First-principles data

tetragonal Sr₄SnTe₅ (space group I4/mmm, no. 139) / r2SCAN+SOC / volume 37 Å³/atom
tetragonal Sr₂SiAl₇ (space group P4̄m2, no. 115) / DFT (PBEsol) / volume 21 Å³/atom
L12 Pt3Ag (space group Pm-3m) / DFT (PBEsol) / volume 15 Å³/atom; vs measured: volume = 14.83 Å³/atom (diffraction)
monoclinic BaCd₂C₃N₆ (space group C2/m, no. 12) / PET-MAD-S 1.6 (machine-learned potential) / transverse speed of sound in a polycrystal 1.963 km/s / elastic Debye temperature 267.2 K
tetragonal Y₂HfGa₅ (space group I4mm, no. 107) / DFT (PBEsol) / elastic constant C33 152.4 GPa / elastic constant C44 29.85 GPa / Poisson's ratio (Hill average) 0.314 / longitudinal speed of sound in a polycrystal 4.249 km/s / transverse speed of sound in a polycrystal 2.211 km/s / elastic Debye temperature 274.6 K
cubic MgLuPdAg (space group F4̄3m, no. 216) / SevenNet-0 (machine-learned potential) / volume 20 Å³/atom
cubic ZrNi₄Ag (space group F4̄3m, no. 216), +1.2% biaxial strain in the (001) plane / EAM (force field) / volume 13 Å³/atom
tetragonal AuAg₄ (space group I4/m, no. 87), at 2.5 GPa / hybrid DFT (HSE06) / volume 17 Å³/atom
rhombohedral Sr₂BiNbO₆ (space group R3̄, no. 148), on the lattice of Ba2BiNbO6 / DFT (r2SCAN) / mean distance to the nearest neighbour 2.165 Å / mean distance from the Sr site to its 3 nearest neighbours 2.552 Å
LiAgAl2Se4 (space group I-42m) / DFT (r2SCAN) / lowest optical phonon at the zone centre (negative if imaginary) 56.32 cm⁻¹ / mean electronic relative permittivity 5.275 / long-wavelength refractive index (mean over directions) 2.297 / birefringence (extraordinary less ordinary index) 0.011
wurtzite BN, -1.5% uniaxial strain along [11-20] / DFT (PBEsol) / lowest optical phonon at the zone centre (negative if imaginary) 467.9 cm⁻¹ / mean lattice thermal conductivity at 300 K 759.8 W/(m K) / lattice thermal conductivity across the c axis at 300 K 781.4 W/(m K) / lattice thermal conductivity along the c axis at 300 K 716.4 W/(m K) / mean lattice thermal conductivity at 300 K with a single isotope of each element 1412 W/(m K); vs measured: unstrained BN (cubic, F-43m): thermal conductivity = 6 W/(cm K) (300 K); unstrained BN (hexagonal, P63/mmc): thermal conductivity = 400 W/(m K) (in the basal plane, 298 K, bulk, approximate), thermal conductivity = 3 W/(m K) (along c, approximate value)
monoclinic CsSnH₂Br (space group Cm, no. 8) / DFT-LDA / hole mass (harmonic mean over directions) 0.615 m_e
cubic AuMgBi (space group F4̄3m, no. 216), at 3 GPa / DFT (r2SCAN) / lowest optical phonon at the zone centre (negative if imaginary) 114.3 cm⁻¹
tetragonal ScAl₅N₆ (space group P4̄m2, no. 115), +0.8% biaxial strain in the (110) plane / PET-MAD-S 1.6 (machine-learned potential) / mean lattice thermal conductivity at 300 K 109.2 W/(m K) / lattice thermal conductivity across the c axis at 300 K 133.7 W/(m K) / lattice thermal conductivity along the c axis at 300 K 60.22 W/(m K) / mean lattice thermal conductivity at 300 K with a single isotope of each element 109.3 W/(m K)
hexagonal NaScTe₂ (space group P6₃/mmc, no. 194) / hybrid DFT (HSE06) / energy of formation -1.4 eV/atom
cubic V₃In (space group Pm3̄n, no. 223), at 6 GPa / DFT (r2SCAN) / calculated band gap 0.0 eV; vs measured: V3In (A15, Pm-3n) at ambient pressure: band gap = 0 eV (a metal, no gap)
MgY2Zn (space group P4/mmm) / DFT (r2SCAN) (remark: without LO-TO splitting) / top optical phonon 223 cm-1
orthorhombic PtSiS (space group Pca2₁, no. 29), at 5 GPa / r2SCAN-L / volume 16 Å³/atom
tetragonal ordered Mg₀.₄Zn₀.₆S (space group I4/mmm, no. 139) / MACE-MPA-0 (machine-learned potential) / volume 17 Å³/atom
monoclinic ordered RbK₀.₅Na₀.₅PtC₂ (space group Cm, no. 8) / DFT (r2SCAN) / mean distance from K to its 12 nearest neighbours 3.434 Å / mean distance from Na to its 12 nearest neighbours 3.452 Å
tetragonal Rb₂MgCl₂Br₂ (space group I4/mmm, no. 139) / MACE-MPA-0 (machine-learned potential) / volume 32 Å³/atom
tetragonal TlInSeCl₆ (space group I4̄, no. 82), -2.4% uniaxial strain along [001] / DFT (r2SCAN) / energy relative to the unstrained cell 0.895 meV/atom / uniaxial stress, positive in tension -0.431 GPa
tetragonal Cs₂GeF₂Cl₄ (space group I4/mmm, no. 139), at 1 GPa / r2SCAN+D3(BJ) / static permittivity 5
In5AsSb4 (space group R3m) / SG4 / energy of formation 0.0 eV/atom